Crystal  Symmetry  Case  Theory  Remark  Result  measured
ordered In0.875Al0.125P0.875As0.125  Pm, No. 6  +1.5% (001) biaxial strain, out-of-plane dimension fixed  r2SCAN  -  average electron effective mass 0.07 m_e  -
marcasite-type OsP2  Pnnm  -  PBEsol  doubtful  static dielectric constant ε0 30.0  -
Cu2TlSe2  I4/mmm  -  PBEsol  -  electronic density of states near the Fermi level (within about 0.2 eV) 0.450 states/eV per atom; isotropically averaged Drude plasma energy 3.327 eV; ab-plane unscreened plasma frequency 3.728 eV; ωp ∥ c 2.328 eV; direction-averaged ρλ 20.66 10⁻¹⁶ Ω m²; ρλ figure of merit for basal-plane transport 16.26 10⁻¹⁶ Ω m²  -
NbW3Se8  Pmm2  -  r2SCAN+D3(BJ)  -  electronic density of states near the Fermi level (within about 0.4 eV) 0.238 states/eV per atom  -
cubic perovskite PbVO3  -  at a pressure of 12 GPa  PET-OMat-S (machine-learned potential)  -  average volume per atom 11.5 A^3/atom  PbVO3 (P4mm) at ambient pressure: volume 13.53 Å³/atom (300 K, diffraction)
potassium silver fluoride K2AgF4  I4/mmm, No. 139  (110) biaxial strain, ε = +1.5%  PBEsol  -  electronic density of states near the Fermi level (within about 0.2 eV) 0.384 states/eV per atom; energy relative to the unstrained structure 0.716 meV atom⁻¹; mean biaxial stress (tension positive) 0.609 GPa  -
indium scandium oxide InScO3  P3m1, No. 156  -  HSE06  -  computed smallest valence-to-conduction band gap at the same k-point 3.661 eV  -
Bi2 Cl2 O1 S1  P-4m2, No. 115  using the Bi2OSBr2 cell parameters  rev-vdW-DF2  -  computed band-gap energy 1.15 eV  -